Simulation summary

We ran PBE+D3(BJ) on monoclinic In2SbAs (Cm, monoclinic) (ordered variant in Cm) (remark: doubtful: it includes the strain energy of another functional's geometry) and found that its ΔH_f is -0.1 eV/atom.
When α-Si3N4 (P31c, trigonal) is calculated with r2SCAN+D4 (remark: without LO-TO splitting), the ω_max(Γ) is 1044 cm^-1. In experiments on it, the highest zone-centre phonon is 1034 cm⁻¹ (powder, Raman spectroscopy at room temperature).
We ran DFT (PBE) on AlB2-type TiB2 (P6/mmm) and found that its mean density of states in a window of roughly ±0.2 eV centred on E_F is 0.130 states/eV per atom, its ⟨ρλ⟩ (orientational average) is 23.19 10⁻¹⁶ Ω m², its ρλ perpendicular to the c-axis is 21.12 10⁻¹⁶ Ω m² and its c-axis resistivity–mean free path product is 28.83 10⁻¹⁶ Ω m².
We ran PET-OMat-S (machine-learned potential) on cubic In3GaN4 (P-43m, cubic) and found that its hardness (Vickers, empirical estimate) is 9.925 GPa, its isotropic aggregate V_P is 5.743 km s⁻¹, its speed of sound (shear waves, polycrystal) is 3.169 km s⁻¹ and its θ_D from elastic constants is 427.2 K.